| crystal | space group | case | functional | remark | magnetic moment per atom [Bohr magnetons per atom] | experimental value |
|---|---|---|---|---|---|---|
| CrPd4Au3 | No. 139 | opposite spins on successive (001) layers | PBEsol | - | 0.00 | - |
| Fe7SnAl4 | P-3m1 | on the lattice of Fe7GaAl4 | PBEsol | - | 0.91 | - |
| Fe7TlN2 | P4/mmm | - | PBEsol | - | 1.24 | - |
| TiRhCoGe | No. 160 | (0001) biaxial strain, ε = -1.6% | r²SCAN | - | 0.00 | - |
| Zr2MnPt9 | No. 123 | - | PBEsol | - | 0.37 | - |
| KVO2 | No. 12 | - | vdW-DF2 | - | 0.00 | - |
| Ti2Mo2AgCu5 | No. 99 | - | r²SCAN | - | 0.07 | - |
| SrMnIrAs2 | No. 22 | - | MS-B86bl | - | 0.00 | - |
| L10 FeNi | No. 123 | - | PBEsol | - | 1.60 | FeNi (alloy, Fm-3m): saturation moment per atom = 1.64 μB (magnetic induction) |
| TaOsAgO6 | No. 149 | ε_biax = +2% in the (0001) plane, all other strains zero | PBEsol | - | 0.20 | - |
| hexagonal Fe3Ge | - | ↑↑ spin arrangement | PBEsol | - | 1.53 | Fe3Ge (Ni3Sn type (D019), P63/mmc): saturation moment per atom = 1.65 μB (extrapolated to 0 K) |
| Co4Pd | No. 166 | ferromagnetic | PBEsol | - | 1.38 | - |
| FeCl2 | No. 166 | - | r²SCAN+rVV10 | - | 1.33 | saturation moment per atom = 1.467 μB (single crystal, in a saturating field, 4.2 K, saturation magnetisation above the metamagnetic transition) |
| DyAgCu4 | No. 216 | - | OFR2 | - | 0.79 | saturation moment per atom = 1.47 μB (AuBe5 type, polycrystal, 4.2 K, extrapolated to infinite field, Faraday magnetization) |
| Fe3As2O8 | P-1 | - | SCAN+rVV10 | - | 0.92 | - |
| BaLaFeNbO6 | No. 82 | - | r²SCAN | - | 0.40 | - |
| Co3PtCu4 | P2/m | +1.6% biaxial strain in the (001) plane | PBEsol | - | 0.61 | - |
| TiNbCu4Al2 | P4/mmm | - | r²SCAN | doubtful | 0.16 | - |
| MnCd7SeTe7 | No. 25 | - | PBEsol | - | 0.31 | - |
| Pd2PtNi5 | No. 65 | - | PBEsol | - | 0.56 | - |
| beta-MnO2 | P42/mnm | +0.75% biaxial strain in the (001) plane | r²SCAN | - | 0.00 | - |
| BaCr2GaO8 | P-3 | spins ferromagnetic | TM | - | 0.08 | - |
| CsTiSe2 | C2/c | -3% biaxial strain in the (100) plane | WC | - | 0.25 | - |
| FePdPt2Ni4 | No. 115 | - | N12 | - | 0.79 | - |